| Crystal | Space group | Case | Method | Remark | Result | lab value |
|---|---|---|---|---|---|---|
| AuSi | P63/mmc | - | r2SCAN meta-GGA | - | density 10.43 g/cm³; mean distance to the nearest neighbour 2.629 Å; lattice constant a 3.890 Å; lattice constant c 5.468 Å; mean distance from the Si site to its 6 nearest neighbours 2.629 Å | - |
| Sr2NiCuP2 | P-6m2 | - | DFT (PBEsol) | - | elastic constant C33 120.1 GPa; elastic constant C44 42.71 GPa; Poisson's ratio (Hill average) 0.252; longitudinal speed of sound in a polycrystal 5.352 km/s; transverse speed of sound in a polycrystal 3.082 km/s; elastic Debye temperature 377.4 K | - |
| Rh5Pt4 | I4/mmm | - | N12 | - | theoretical band gap 0.00 eV | - |
| Mg2Hf2SbAs | Cmcm | (001) in-plane biaxial strain of +1% | r2SCAN-L | - | density of states within about 0.4 eV of the Fermi level 0.424 states/eV per atom | - |
| NaLiZnO2 | P3m1 | -2.4% uniaxial strain along [0001] | vdW-DF | - | volume 11.4 Å³ per atom | - |
| Ru2PtAl3 | P4/mmm | - | r2SCAN meta-GGA | - | theoretical band gap 0.00 eV | - |
| FeNiAl2 | P4/mmm | - | r2SCAN meta-GGA | - | energy of formation -0.46 eV per atom | AlFe0.5Ni0.5 (alloy, Pm-3m): formation enthalpy = -89 kJ/mol (high-temperature direct synthesis calorimetry) |
| Y3PdZn2 | P4/mmm | -1.2% [001] uniaxial strain | DFT (PBEsol) | - | volume 21.2 Å³ per atom | - |
| C4H9Cl2F3O3PSSb | P21/c | - | r2SCAN+D3(BJ)-ATM | doubtful: the cell isn't fully relaxed | volume 13.4 Å³ per atom | volume = 13.84 Å³/atom (193 K, diffraction) |
| Lu2ScNbO7 | Cmcm | - | DFT (PBEsol) | - | volume 12.0 Å³ per atom | - |
| Ni2AgCu5 | C2/m | +3% uniaxial strain along [001] | HSE03 | - | theoretical band gap 0.00 eV | - |
| NbRuCo | P63/mmc | - | r2SCAN meta-GGA | - | elastic constant C33 448.6 GPa; elastic constant C44 76.79 GPa; Poisson's ratio (Hill average) 0.319; longitudinal speed of sound in a polycrystal 6.309 km/s; transverse speed of sound in a polycrystal 3.255 km/s; elastic Debye temperature 454.3 K | - |